- rhombohedral RbLiTlSb in R3m: WC calculated lowest direct bandgap 0.966 eV
- triclinic BaCaGe4O10 in P1: RS-DDH calculated lowest direct bandgap 5.192 eV
- RbAcS2 in P63/mmc: EV93 calculated lowest direct bandgap 3.462 eV
- rhombohedral gallium sesquioxide (Ga2O3) in R-3, at p = 6 GPa: r²SCAN+D3(BJ) calculated lowest direct bandgap 4.005 eV [experiment: Ga2O3 (β, C2/m) at ambient pressure: smallest direct gap = 4.9 eV (ARPES)]
- hexagonal bismuth selenide bromide (BiSeBr) in P63mc, +2.25% (0001) biaxial strain: rVV10 calculated lowest direct bandgap 1.126 eV [experiment: BiSeBr (Pnma): smallest direct gap = 1.54 eV (film, room-temperature photoluminescence peak)]
- rhombohedral Al5AsSb4 in R3m, uniaxially strained by +2% along [1-100]: DD-r²SCANH+SOC calculated lowest direct bandgap 0.989 eV
- LiScPtSi in F-43m, +2% biaxial strain in the (001) plane, other dimensions held: DSH calculated lowest direct bandgap 1.718 eV
- rhombohedral Na2LiAg3C6 in R32, [11-20] axis strained by +2.25%, remaining dimensions unchanged: HSE06 calculated lowest direct bandgap 3.526 eV